Formula	Symmetry	Case	Functional	Result	experiment
monoclinic tetrabromomethane	C2/c	under an applied pressure of 2 GPa	rVV10	atomic volume 25.6 Å³/atom	CBr4 (C2/c) at ambient pressure: volume 31.88 Å³/atom (diffraction)
VCrP	P-31m	-	HSE06	computed band gap Eg 0.00 eV	-
YNi2B2	Fddd	-2% uniaxial strain along [001]	r2SCAN	a-axis lattice constant 5.875 Å; cell parameter along the b axis 9.112 Å; c-axis length 9.107 Å; calculated density 6.211 g cm⁻³; average nearest-neighbor distance ⟨dNN⟩ 2.099 Å; minimum first-shell distance around Y 2.784 Å	-
VCrB2	Amm2	(001) plane strained biaxially by +0.75%	r2SCAN	a-axis lattice constant 2.949 Å; cell parameter along the b axis 2.996 Å; c-axis length 7.868 Å; calculated density 5.950 g cm⁻³; average nearest-neighbor distance ⟨dNN⟩ 1.992 Å; minimum first-shell distance around Cr 2.199 Å	-
Sn3Zr2SSe9	P3m1	+3% uniaxial strain along [11-20]	HSE06+D3	mean strain normal to the load axis -0.713 %	-
CaO6I2	C2/c	-	PBEsol	frequency of the lowest Γ-point optical mode (negative values denote imaginary frequencies) 41.32 cm-1; ε∞ (isotropic average) 4.221; mean long-wavelength refractive index 2.054	CaO6I2 (lautarite, P21/c): refractive index 1.84 (at 589 nm)
orthorhombic GeS	Pnma	-	r2SCAN+rVV10	atomic volume 21.1 Å³/atom	volume 20.54 Å³/atom (diffraction)
Y4SeO2	R-3m	-0.5% biaxial strain in the (11-20) plane	PBEsol	mean density of states in a window of roughly ±0.2 eV centred on EF 0.548 states/eV per atom; energy relative to the unstrained structure 0.600 meV/atom; mean in-plane normal stress in the tension-positive convention -1.003 GPa	-